We ran DFT-PBE on tetragonal Cd$_2$TeSe [P$\bar{4}$m2, tetragonal] and found that its lowest zone-centre optic mode frequency (negative when imaginary) is 38.65 cm^-1.

When PbSiS4 [#82] (under 1.5 GPa pressure) is calculated with GLLB-SC, the harmonic mean of the directional hole effective masses is 0.747 m0.

When monoclinic HfZr$_2$TiO$_8$ [Pm, monoclinic] (-1% biaxial strain parallel to (010)) is calculated with DFT-PBE, the E(ε) − E(0) is 2.566 meV per atom and the mean in-plane normal stress in the tension-positive convention is -3.339 GPa.

When a two-dimensional structure of Re1 S4 V1 (uniaxial strain of +3% parallel to the shortest primitive vector) is calculated with DFT-r2SCAN, the calculated minimum direct band gap is 1.287 eV.

We ran GFN1-xTB (tight binding) on CSi7 [Cm] and found that its volume per atom is 18.9 Å³ per atom.

When half-Heusler YPdBi is calculated with revPBE, the longitudinal acoustic velocity (polycrystalline average) is 3.733 km/s, the polycrystalline transverse sound velocity is 2.019 km/s and the Debye temperature (elastic) is 226.9 K.

When triclinic K$_2$Si$_4$O$_9$ [P$\bar{1}$, triclinic] (uniaxial [100] strain of -2.4%) is calculated with DFT-PBEsol, the calculated minimum direct band gap is 4.688 eV.

When Ru3Ni5Ge2Si2 [P3m1] (-0.8% biaxial strain in the (0001) plane) is calculated with DFT-PBEsol, the a-axis lattice constant is 3.964 angstrom, the c is 10.40 angstrom, the D$_{calc}$ is 9.362 g/cm3, the mean nearest-neighbor separation is 2.389 angstrom, the minimum distance from Ru to its nearest neighbors is 2.391 angstrom and the distance from Ru to its farthest first-shell neighbor is 2.897 angstrom.

We ran DFT-PBE on NiCuAl4 [P4/mmm] and found that its volume per atom is 15.8 Å³ per atom.

We ran DFT-PBE on matlockite-type BaFCl and found that its volume per atom is 24.1 Å³ per atom. Experiment gives it a volume of 23.56 Å³/atom (diffraction).

We ran DFT-PBEsol on rhombohedral SnGe [R$\bar{3}$m, rhombohedral] (+3% biaxial strain parallel to (0001)) and found that its a-axis lattice constant is 4.453 angstrom, its c is 20.88 angstrom, its D$_{calc}$ is 5.318 g/cm3, its mean nearest-neighbor separation is 2.585 angstrom, its minimum distance from Ge to its nearest neighbors is 2.471 angstrom and its distance from Ge to its farthest first-shell neighbor is 2.700 angstrom.

When tetragonal PbTiO3 [P4mm] (+1% biaxial strain in the (001) plane, other dimensions held) is calculated with DFT-PBE, the calculated energy band gap is 1.95 eV.

When rhombohedral Ca$_2$P [R$\bar{3}$m, rhombohedral] (-1% biaxial strain parallel to (0001)) is calculated with DFT (LDA), the density of states within about 0.2 eV of the Fermi energy is 0.606 states/eV per atom, the ⟨v$_F$⟩ is 2.945 10⁵ m/s, the E(ε) − E(0) is 1.189 meV per atom and the mean in-plane normal stress in the tension-positive convention is -0.763 GPa.

When orthorhombic HfNbVIrO$_8$ [Pmmm, orthorhombic] is calculated with DFT-PBEsol, the volume per atom is 11.1 Å³ per atom.

We ran PET-OMat-S (machine-learned potential) on trigonal NiZnGa$_2$ [P$\bar{3}$m1, trigonal] and found that its lowest zone-centre optic mode frequency (negative when imaginary) is 91.54 cm^-1.

When orthorhombic MnCoB$_2$ [Pmn2$_1$, orthorhombic] (uniaxial [001] strain of +2.4%) is calculated with DFT-PBE, the a-axis lattice constant is 3.006 angstrom, the b is 5.261 angstrom, the c is 4.108 angstrom, the D$_{calc}$ is 6.926 g/cm3, the mean nearest-neighbor separation is 1.970 angstrom and the minimum distance from B to its nearest neighbors is 1.818 angstrom.